Calculated properties

intermetallic Li₂CuAl (space group F4̄3m), pH: 7 | a Pourbaix diagram (r2SCAN, with tabulated energies of ions and oxides) | driving force to decompose in water at pH 7 and 1.23 V: 4.33 eV per atom | share of its atoms other than O and H that dissolve or leave as gas at pH 7 and 1.23 V: 50 % | volume of the solids with oxygen that it turns into at pH 7 and 1.23 V, over its own: 1.3
intermetallic Fe₃Pd (space group Fm3̄m) | DFT (PBE) | largest atomic moment: 2.92 μB | magnetisation: 1.96 T | size of the spin polarisation at Fermi level: 68 % | lead of parallel spins over the best other order: 130 meV per magnetic atom